Computed values

* SnSb₂Te₄ [C2/m, No. 12]: r2SCAN (remark: doubtful: the cells may differ in a second way, such as a distortion that only some of them made, so their differences needn't come from the stated change) V/N 31.9 Å3/atom [measured: SnSb2Te4 (R-3m): volume 31.94 Å³/atom (diffraction)]
* Z phase (CrNbN), Bi_{Nb}, doped with 25% bismuth: rSCAN DOS within ~0.4 eV of EF 0.474 states/eV per atom
* SnGe [F-43m]: PBE bulk modulus K 45 GPa
* NiCuAl₃ intermetallic [P3m1, No. 156], (112̄0) facet, 8.2 Å thick film: PBE DOS within ~0.2 eV of EF 0.334 states/eV per atom